Simulation summary

## CaZn2P2 in C2/m
PET-OMat-S (machine-learned potential) results
volume: 19.4 Å³/atom
measured: CaZn2P2 (P-3m1): volume 19.31 Å³/atom (diffraction)

## GeSiO4 in P21/c
DFT-PBEsol results
volume: 8.7 Å³/atom

## InGaAl2O6 in Cm
MACE-MPA-0+D3(BJ) (machine-learned potential) results
volume: 10.9 Å³/atom

## WMoP2I2 in Pmc2_1
optB86b-vdW results
volume: 22.1 Å³/atom